DFT results

| formula | space group | system | functional | remark | result | measured |
|---|---|---|---|---|---|---|
| Ba4MnZn3Ge4 | I-42m | - | r2SCAN | - | formation energy from the elements -0.54 eV per atom | - |
| CrZnAl2 | I-4m2 | - | r2SCAN | doubtful: a missing or small moment may come from starting with too little spin, or none | volume 13.4 A^3/atom | - |
| BaLaCu4 | P6/mmm | - | rev-vdW-DF2 | doubtful | N(E) within ~0.2 eV of E_F 0.565 states/eV per atom | - |
| cubic RhNaO2 | Fd-3m | - | PBEsol | - | volume 10.7 A^3/atom | RhNaO2 (R-3m): volume 10.75 Å³/atom (diffraction) |
| orthorhombic TiLi2K2Te4 | C222 | - | LDA | - | volume 29.5 A^3/atom | - |
| AgAlTe2 | I-42d | -0.8% biaxial strain in the (110) plane | PBEsol | without LO-TO splitting | highest Γ-point phonon frequency 314 1/cm | - |
| Sn2Ge2STe2Se | Pm | - | r2SCAN | doubtful: it includes the strain energy of another functional's geometry | ΔH_mix relative to Sn2Ge2SSe3 (Pm) and Sn2Ge2STe3 (Pm) 16.12 meV/atom | - |
| RbMg2BO3Br2 | R32 | - | PBEsol0 | - | calculated direct band gap 6.372 eV | - |
| ScNbCr4 | F-43m | - | LDA | - | formation energy from the elements -0.01 eV per atom | - |
| BiCrF6 | R-3 | - | PBEsol | without LO-TO splitting | highest Γ-point phonon frequency 569 1/cm | - |
| tetragonal Ag2SrGe2 | I4/mmm | same cell size and shape as SrNi2Ge2 | r2SCAN | - | bulk resistivity × MFP, c direction 12.21 10⁻¹⁶ Ω m² | - |
| orthorhombic W2Nb2CN3 | Pmm2 | - | PET-OMAD-S (machine-learned potential) | - | isotropic shear modulus μ (Hill approximation) 168.2 GPa; VRH Young's modulus 430.7 GPa; Poisson's ratio (Hill) 0.280; longitudinal acoustic velocity (polycrystalline average) 6.767 km s⁻¹; shear sound speed (polycrystalline) 3.741 km s⁻¹; Debye temperature (elastic) 566.9 K | - |